First-principles data

Experimentally, PbHfO3 (perovskite, Pbam) has a band gap of 3.4 eV (optical measurement). According to HSE06@PBE, PbHfO3 [P4mm] has a calculated band gap of 3.3 eV.
According to optB88-vdW, W3SnS6Se2 [Pm, monoclinic] has a density of states within about 0.4 eV of the Fermi level of 0.188 states/eV per atom.
At the B3LYP level, NbVO5 [Cm, monoclinic] shows a calculated band gap of 3.3 eV.
At the DFT-PBEsol level, In2GaSb3 [Cm, monoclinic] shows a volume of 33 Å³ per atom.
According to DFT-PBEsol, Mg3ZnO4 [Cmmm, orthorhombic] has a volume of 9 Å³ per atom.
At the DFT-HSE06 level, LaAgOS [P3m1, trigonal] ([1-100]–[0001] shear strain: +6.75%) shows a calculated band gap of 0.8 eV.
At the vdW-DF2 level, Pt3RhAl4 [R3, rhombohedral] shows a density of states within about 0.2 eV of the Fermi level of 0.465 states/eV per atom.
According to rev-vdW-DF2, GeIn3SbSe7 [P3m1, trigonal] has a density of 5.952 g/cm³, a mean distance to the nearest neighbour of 2.756 Å, a lattice constant a of 4.011 Å, a lattice constant c of 21.86 Å and a mean distance from the In site to its 6 nearest neighbours of 2.824 Å.
At the DFT-PBE level, SnGe4S2Se3 [R3m, rhombohedral] shows a bulk modulus of 36 GPa.
At the HSEsol level, a 2D slab of CrMoO6 (remark: doubtful: the run may have ended in a false, metastable or unconverged electronic or spin state) shows a calculated band gap of 2.2 eV.
According to DFT-PBE, In2GaAlS6 [R3, rhombohedral] has an elastic constant C33 of 129.0 GPa, an elastic constant C44 of 22.13 GPa and a hole mass (harmonic mean over directions) of 0.694 m_e.
Measurements on YSb (Fm-3m) find a volume of 29.28 Å³/atom (diffraction). According to DFT-PBEsol, rocksalt YSb [Fm-3m, cubic] has a volume of 29 Å³ per atom.